At the RPBE level, ZnTe (zinc telluride) (P = 4 GPa) shows a volume per atom of 28 Å³/atom. In the lab, ZnTe (F-43m) at ambient pressure shows a volume of 28.22 Å³/atom (diffraction).

According to DFT-PBE, tetragonal WO3 [P4/ncc] has a volume per atom of 14 Å³/atom. In the lab, it shows a volume of 13.74 Å³/atom (diffraction).

At the PBEsol+D3(BJ) level, GaAl5P3As3 [P3m1] (+1% biaxial strain in the (0001) plane) shows a volume per atom of 21 Å³/atom.

At the PET-MAD-S 1.6 (machine-learned potential) level, Sn (elemental tin) [P6$_3$/mmc, No. 194] shows a volume per atom of 36 Å³/atom. When Sn (I41/amd) is measured, the volume is 27.05 Å³/atom (diffraction).

According to DFT-r2SCAN, simple cubic Bi [Pm-3m] has a volume per atom of 34 Å³/atom. Experiment gives Bi (R-3m) a volume of 35.39 Å³/atom (diffraction).

At the rVV10 level, Sn3CuO4 [P4mm] shows a volume per atom of 17 Å³/atom.

At the PET-OMat-S (machine-learned potential) level, HfNbSi$_2$ [R-3m, No. 166] shows a volume per atom of 18 Å³/atom.

At the SevenNet-l3i5 (machine-learned potential) level, Ag$_2$CoCu [Ama2, No. 40] shows a volume per atom of 15 Å³/atom.

According to PET-OMat-S (machine-learned potential), gamma-elemental iron (remark: not the ground state) has a volume per atom of 10 Å³/atom. In the lab, Fe (Fm-3m) shows a volume of 11.89 Å³/atom (diffraction).

At the EAM (force field) level, CoNiPt$_2$ [Cmmm, No. 65] (+1.5% biaxial strain parallel to (100)) (remark: not the ground state) shows a volume per atom of 13 Å³/atom.

According to GFN1-xTB (tight binding), Co$_3$Ni$_2$Si$_{10}$ [R-3m, No. 166] (-3% biaxial strain parallel to (11-20)) has a volume per atom of 14 Å³/atom.

At the DFT-PBE level, K2AgMnF6 [Fm-3m] shows a volume per atom of 16 Å³/atom.

At the DFT (LDA) level, AlCuSb$_4$Te$_8$ [C2/m, No. 12] (+1% strain applied along the [010] axis) shows a volume per atom of 28 Å³/atom.

According to DFT-r2SCAN, ScBN2 [I41/amd] (at 5 GPa) has a volume per atom of 10 Å³/atom.

According to DFT-r2SCAN, MgZn3O4 [Cm] has a volume per atom of 12 Å³/atom.

At the DFT-r2SCAN level, ordered Ni$_2$Ge$_{0.5}$Sn$_{0.5}$ [P-6m2, No. 187] shows a volume per atom of 13 Å³/atom.

At the LAK level, MgO (magnesium monoxide) [P4$_2$/mnm, No. 136] (-2% strain applied along the [001] axis) shows a volume per atom of 12 Å³/atom. Experiment gives unstrained MgO (Fm-3m) a volume of 9.34 Å³/atom (300 K, diffraction).

At the PET-OMat-S (machine-learned potential) level, ordered Y$_3$Sc$_{0.5}$Al$_{0.5}$N$_4$ [C2/m, No. 12] shows a volume per atom of 14 Å³/atom.

At the DFT-PBE level, WMoN2 [P-3m1] shows a volume per atom of 10 Å³/atom.

According to DFT-PBEsol, Be2Ti [Fd-3m] (at 9 GPa) has a volume per atom of 10 Å³/atom.

At the DFT-PBEsol level, CdZn5S6 [R3m] (-1% uniaxial strain along [0001]) shows a volume per atom of 20 Å³/atom.

At the DFT (LDA) level, ordered Zr$_{0.5}$Ti$_{0.5}$WSi$_2$ [Pmm2, No. 25] shows a volume per atom of 15 Å³/atom.

At the PBE+D3(BJ) level, BiSb3Te6 [R3m] shows a volume per atom of 32 Å³/atom.

At the GFN1-xTB (tight binding) level, WSe$_3$ (tungsten triselenide) [P6/mmm, No. 191] shows a volume per atom of 32 Å³/atom.

According to rVV10, CuS$_2$Sn [P4mm, No. 99] (P = 2 GPa) has a volume per atom of 21 Å³/atom.

According to DFT-PBEsol, Cu$_5$PtSn$_6$ [C2/m, No. 12] has a volume per atom of 19 Å³/atom.

At the LAK level, AuNiSe2 [Amm2] (at 6 GPa) (remark: doubtful: it relaxed to a cell whose proportions differ from the given one's by over 8%) shows a volume per atom of 21 Å³/atom.

According to DFT-r2SCAN, ordered In$_{0.75}$Ga$_{0.25}$ [Cmmm, No. 65] (-3% biaxial strain parallel to (100)) has a volume per atom of 24 Å³/atom.

According to DFT-r2SCAN, InTe (indium(II) telluride) [Fm-3m, No. 225] has a volume per atom of 30 Å³/atom. Measurements on it find a volume of 29.22 Å³/atom (diffraction).

According to revPBE+D3(BJ), β-tritin tetranitride has a volume per atom of 17 Å³/atom.

According to DFT-PBE, cubic BaPbO3 [Pm-3m] has a volume per atom of 17 Å³/atom. Measurements on BaPbO3 (C2/m) find a volume of 15.47 Å³/atom (diffraction).

At the EAM (force field) level, FeW [Cmmm, No. 65] (-2.4% biaxial strain parallel to (001)) shows a volume per atom of 13 Å³/atom.